DFT results

Compound	Symmetry	Case	Theory	E_f [eV per atom]	measured
Fe₄CoAl₂	R3̄m	-	DFT (r2SCAN)	-0.2	-
normal spinel magnesium aluminate	-	-	hybrid DFT (HSE06)	-3.1	formation enthalpy = -2306.2 kJ/mol, or -3.4146 eV/atom (298 K)
YSn₂	Cmcm	-	DFT (PBEsol)	-0.7	formation enthalpy = -194.5 kJ/mol (direct isoperibol calorimetry)
Li7W5O16	P-1	-	r²SCAN+U	-2.2	-
copper manganese arsenide (MnCuAs)	Pnma	-	DFT (r2SCAN)	-0.2	-
GaTiTaO₆	P4₂nm	-	hybrid DFT (HSE06)	-2.7	-
Cs₁₂Pb₁₁CrBr₂₄Cl₁₂	P1̄	-	DFT (r2SCAN)	-1.6	-
Pd₃Ga	Pm3̄m	-	DFT (r2SCAN)	-0.4	-
cubic perovskite SrTaO₃	-	-	DFT (r2SCAN)	-3.1	-
Y5Ir2Te2	Cmce	-	DFT (r2SCAN)	-1.2	-
Be₃₆(CPN)(CN₂)₃₅	Fmm2	-	DFT (r2SCAN)	-0.5	-
Mg₂HgS₃	Fdd2	-	hybrid DFT (HSE06)	-1.1	-
CoTh₃Te₂	C2/m	-	DFT (r2SCAN)	-1.0	-
Cr₄Sn₃(CPO₄)(PO₄)₇	Cm	-	r²SCAN+U	-2.1	-
BaY15Pt16P16	Fmm2	-	DFT (r2SCAN)	-1.5	-
CaZrGeO₅	P1̄	-	DFT (r2SCAN)	-3.0	-
BaSrLaBiO₆	P1̄	-	r²SCAN+rVV10	-2.7	-
BiSbTe	P3m1	-	r²SCAN+rVV10	-0.1	-
Cr₅B₃	I4/mcm	-	DFT (r2SCAN)	-0.3	formation enthalpy = -248.9 kJ/mol (tetragonal, 298 K)
Ag₇Cd₄AuSi₄S₁₆	I4̄	-	DFT (r2SCAN)	-0.5	-
niobium phosphide (NbP)	P6̄m2	-	r²SCAN+rVV10	-1.1	-
Cs4Au7Sn2	R-3m	-	DFT (r2SCAN)	-0.4	-
hexagonal rubidium hexafluoromanganate(IV)	-	-	r²SCAN+U	-2.9	-
Sc₅Pb₃	P6₃/mcm	-	r²SCAN+rVV10	-0.6	formation enthalpy = -490 kJ/mol, or -0.635 eV per atom (give or take 0.03, by direct synthesis calorimetry)
hcp scandium	-	NSP calculation	DFT (r2SCAN)	0.0	-
Mg15CrS16	I4/mmm	-	r²SCANh	-1.7	-
SrAlSiN₃	Pmc2₁	-	DFT (r2SCAN)	-1.5	-
TmPt3Ga2	P63/mmc	-	DFT (r2SCAN)	-1.1	-
W₃Fe₂Si₃	P6₃/mcm	-	DFT (r2SCAN)	-0.2	-
Y3Zr2N4	P-3m1	-	DFT (r2SCAN)	-1.7	-
Pr₃P₂Se	P3̄m1	-	DFT (r2SCAN)	-2.0	-
K₂Cu₂ZrS₄	C2/m	-	r²SCANh	-1.3	-